{"compound": "La₂LuCl₉", "space_group": "P6₃, No. 173", "method": "DFT-HSE06", "volume [Å³/atom]": 32.0}
{"compound": "Fe2Cl5", "space_group": "C2/m", "method": "r2SCAN+rVV10", "volume [Å³/atom]": 22.2}
{"compound": "In₂TeS", "space_group": "R3m, No. 160", "method": "r2SCAN+rVV10", "volume [Å³/atom]": 31.6}
{"compound": "Y₂Mg₆S₉", "space_group": "C2/m, No. 12", "method": "DFT-HSE06", "volume [Å³/atom]": 19.9}
{"compound": "Bi₂TeSeI₂", "space_group": "Pmn2₁, No. 31", "method": "HSE06+D3", "volume [Å³/atom]": 32.5}
{"compound": "CsYZnTe₃", "space_group": "Cmcm, No. 63", "method": "DFT-PBE", "volume [Å³/atom]": 37.6, "expt.": "volume 35.46 Å³/atom (153 K, diffraction)"}
{"compound": "Cd2SnSe4", "space_group": "P2221", "method": "r2SCAN+rVV10", "volume [Å³/atom]": 29.2}
{"compound": "Tl₂SnF₆", "space_group": "Fm-3m, No. 225", "method": "r2SCAN+rVV10", "volume [Å³/atom]": 17.3}
{"compound": "IrBr₂F₄", "space_group": "C2/m, No. 12", "method": "DFT-r2SCAN", "volume [Å³/atom]": 17.9}
{"compound": "Hf₂IrGe", "space_group": "Cmc2₁, No. 36", "method": "DFT-PBE", "volume [Å³/atom]": 18.7}
{"compound": "Ba₃LaAs₃", "space_group": "R3c, No. 161", "method": "r2SCAN+rVV10", "volume [Å³/atom]": 33.0}
{"compound": "Li₃AlS₃", "space_group": "C2, No. 5", "method": "DFT-r2SCAN", "volume [Å³/atom]": 18.1}
{"compound": "W₃MoO₈", "space_group": "P2, No. 3", "method": "DFT-r2SCAN", "volume [Å³/atom]": 10.9}
{"compound": "Ba2CoTeO6", "space_group": "Fm-3m", "method": "r2SCAN+U", "volume [Å³/atom]": 13.6}
{"compound": "Cs₂PtAu₂(CN)₄", "space_group": "C2/m, No. 12", "method": "r2SCANh", "volume [Å³/atom]": 26.2}
{"compound": "Ca₂Pt₂Tl", "space_group": "Immm, No. 71", "method": "DFT-r2SCAN", "volume [Å³/atom]": 22.8}